Calculated properties

* Ag2SnPbBr6 [Cm]: DFT (r2SCAN) volume 36.9 Å³ per atom
* rock-salt InTe, +1.2% biaxial strain parallel to (111): DFT (LDA) volume 28.3 Å³ per atom [experimental value: unstrained InTe (Fm-3m): volume 29.22 Å³/atom (diffraction)]
* AsGa5NP3 [R3m]: DFT (LDA) volume 18.5 Å³ per atom
* NbRhGe [F-43m], +1% uniaxial strain along [110]: MACE-MPA-0 (machine-learned potential) volume 18.2 Å³ per atom
* B2F10Li3Na [C2/m], +1% biaxial strain parallel to (001): PET-OMat-S (machine-learned potential) volume 11.5 Å³ per atom
* C6HfTa2V3 [P4/mmm]: PET-MAD-S 1.6 (machine-learned potential) volume 10.4 Å³ per atom
* LaP2Sc [R-3m]: DFT (r2SCAN) volume 23.1 Å³ per atom
* N3VW2 [R32]: WC volume 9.6 Å³ per atom
* Cd4ZnS4Te [Imm2]: DFT (PBEsol) volume 25.2 Å³ per atom
* In4AlGaP2As4 [Cm], +1.5% biaxial strain in the (001) plane: PET-MAD-S 1.6+D3(BJ) (machine-learned potential) volume 25.8 Å³ per atom
* AlLa2Si [Amm2]: DFT (r2SCAN) volume 27.7 Å³ per atom
* Al3As4Ga3Sb2 [Cm]: PET-OMat-S (machine-learned potential) volume 25.8 Å³ per atom